According to DFT-LDA, fcc metallic silver has a density of 11.18 g/cc, an average nearest-neighbor distance of 2.829 angstrom, a unit cell dimension a of 4.001 angstrom and a mean bond length between the Ag site and its 12 nearest neighbours of 2.829 angstrom. Measurements on it find a density of 10.5 g/cm³ (bulk) and a = 4.09 Å (fcc, in calcined multiphase oxide composite powder, XRD Rietveld refinement).

According to DFT (PBEsol), NiTe (R3m) has a density of 8.417 g/cc, an average nearest-neighbor distance of 2.498 angstrom, a unit cell dimension a of 10.31 angstrom, a lattice constant c of 3.591 angstrom and a mean bond length between the Te site and its 5 nearest neighbours of 2.548 angstrom. Experiment gives NiTe (imgreite, P63/mmc) a density of 8.47 g/cm³ (calculated from X-ray cell).

According to PBE+D3(BJ), monoclinic Sb$_2$P$_2$Se$_3$Te$_3$ (#6) has a density of 5.777 g/cc, an average nearest-neighbor distance of 2.593 angstrom, a unit cell dimension a of 11.64 angstrom, a cell length b of 3.911 angstrom, a lattice constant c of 11.68 angstrom and an interaxial angle β in the conventional cell of 90.55 degrees.

At the DFT (PBEsol) level, wurtzite indium monobismuthide shows a density of 7.089 g/cc, an average nearest-neighbor distance of 2.907 angstrom, a unit cell dimension a of 4.745 angstrom, a lattice constant c of 7.780 angstrom and a minimum pair distance r$_{min}$ around Bi sites of 2.907 angstrom.

According to r2SCAN meta-GGA, zinc-blende AlP (F-43m) has a density of 2.341 g/cc, an average nearest-neighbor distance of 2.372 angstrom, a unit cell dimension a of 5.479 angstrom and a mean bond length between the Al site and its 4 nearest neighbours of 2.372 angstrom. Experiment gives it a density of 2.4 g/cm³ (cubic, 300 K) and a = 5.451 Å (cubic).

At the DFT (PBEsol) level, orthorhombic TaW$_4$ intermetallic (#69) shows a density of 18.97 g/cc, an average nearest-neighbor distance of 2.728 angstrom, a unit cell dimension a of 3.174 angstrom, a cell length b of 4.500 angstrom, a lattice constant c of 22.46 angstrom and a mean bond length between the Ta site and its 8 nearest neighbours of 2.772 angstrom.

At the DFT (PBEsol) level, K2Ca2Cl5Br (Cmmm) shows a density of 2.224 g/cc, an average nearest-neighbor distance of 2.804 angstrom, a unit cell dimension a of 10.63 angstrom, a cell length b of 11.03 angstrom, a lattice constant c of 5.292 angstrom and a mean bond length between the K site and its 12 nearest neighbours of 3.811 angstrom.

According to r2SCAN meta-GGA, rhombohedral RbZn$_2$BO$_3$Br$_2$ (#155) has a density of 3.412 g/cc, an average nearest-neighbor distance of 1.958 angstrom, a unit cell dimension a of 4.996 angstrom, a lattice constant c of 29.37 angstrom and an avg. 1NN shell distance (Br site) of 2.402 angstrom. Measurements on RbZn2BO3Br2 (R32) find a = 4.982, c = 29.2 Å (single crystal, 293 K, single-crystal X-ray diffraction).

According to DFT (PBEsol), monoclinic ZrCoGe$_2$Si$_2$ (#5) has a density of 6.489 g/cc, an average nearest-neighbor distance of 2.578 angstrom, a unit cell dimension a of 4.894 angstrom, a cell length b of 8.242 angstrom, a lattice constant c of 5.044 angstrom and an interaxial angle β in the conventional cell of 117.8 degrees.

According to DFT (PBE), zinc blende hafnium(IV) carbide (#216) has a density of 9.880 g/cc, an average nearest-neighbor distance of 2.183 angstrom, a unit cell dimension a of 5.041 angstrom and a minimum pair distance r$_{min}$ around Hf sites of 2.183 angstrom. Experimentally, HfC (NaCl type, Fm-3m) has a density of 12.67 g/cm³ (X-ray density).

At the PBE+D3(BJ) level, cubic indium(II) sulfide (#216) shows a density of 4.050 g/cc, an average nearest-neighbor distance of 2.694 angstrom, a unit cell dimension a of 6.222 angstrom and a minimum pair distance r$_{min}$ around In sites of 2.694 angstrom. When InS (orthorhombic, Pnnm) is measured, the density is 5.2 g/cm³ (298 K).

At the DFT (PBEsol) level, Fe3Pd2 (I4/mmm) shows a density of 9.817 g/cc, an average nearest-neighbor distance of 2.608 angstrom, a unit cell dimension a of 2.634 angstrom, a lattice constant c of 18.55 angstrom and a mean bond length between the Pd site and its 14 nearest neighbours of 2.789 angstrom.